Computed values

Calculations on neutral V$_\text{Bi}$ in tetragonal Ba$_{4}$BiP (No. 123) (relative to the pure elements, supercell of 24 atoms) with r2SCAN+rVV10 yield a formation enthalpy of 3.71 eV.
Experimentally, RbNiF3 (Pm-3m) has a = 4.074 Å. With DFT (r2SCAN), we obtain for cubic perovskite RbNiF$_{3}$ a length of lattice vector a of 4.061 angstrom.
With DFT (r2SCAN), we obtain for the (110) surface of MoMn2Al (P4/mmm) (8.3 Å film) (remark: doubtful) a net magnetization of 1.40 μ_B/atom.
With DFT-PBEsol, we obtain for the (001) surface of V4Rh (C2/m) (7.9 Å film) a γ$_{surf}$ of 3.13 J m-2.